C16H10HgN4S4 (C2): calculated and measured properties

Volume: calculated: MACE-MPA-0+D3(BJ) (machine-learned potential) 12.47 Å³/atom; rVV10 12.27 Å³/atom; PET-OMAD-S+D3(BJ) (machine-learned potential) 11.55 Å³/atom; r2SCAN+D4 12.39 Å³/atom; HSE06+D3 12.87 Å³/atom; r2SCAN+D3(BJ) 12.28 Å³/atom; r2SCAN+rVV10 12.13 Å³/atom | measured: 12.51 Å³/atom (105 K, diffraction)